DFT results

r²SCAN gives tetragonal Co2TaTiGe2 [P4mm] a volume per atom of 14 A^3/atom.

PBEsol gives orthorhombic AuSrAs [Cmcm] a volume per atom of 24 A^3/atom.

PBEsol gives tetragonal ZnTl2F4 [I4/mmm] a volume per atom of 17 A^3/atom.

r2SCAN+D3(BJ) predicts that rhombohedral Bi2Te3 [R-3m] has a volume per atom of 35 A^3/atom. Measurements on it find a volume of 33.87 Å³/atom (diffraction).

r2SCAN+D3(BJ)-ATM predicts that tetragonal Al4Ti5Y [P4/mmm] has a volume per atom of 17 A^3/atom.

PBEsol gives trigonal Si5C [P3m1] a volume per atom of 17 A^3/atom.

MS-B86bl predicts that NiAg7 [Fm-3m] has a volume per atom of 16 A^3/atom.

vdW-DF-cx predicts that tetragonal PdIrHf2 [I4/mmm] has a volume per atom of 17 A^3/atom.

GFN1-xTB (tight binding) predicts that rhombohedral WSSe [R3m] (P = 2 GPa) (remark: doubtful: it relaxed to a cell whose proportions differ from the given one's by over 8%) has a volume per atom of 17 A^3/atom.

r2SCAN+SOC predicts that tetragonal HfInSb [P4/nmm] has a volume per atom of 24 A^3/atom.

r²SCAN gives tetragonal ScBaGeF [P4/nmm] ((110) plane strained biaxially by +1%) a volume per atom of 26 A^3/atom.

GFN1-xTB (tight binding) predicts that Ga3AlPAs3 [Amm2] has a volume per atom of 23 A^3/atom.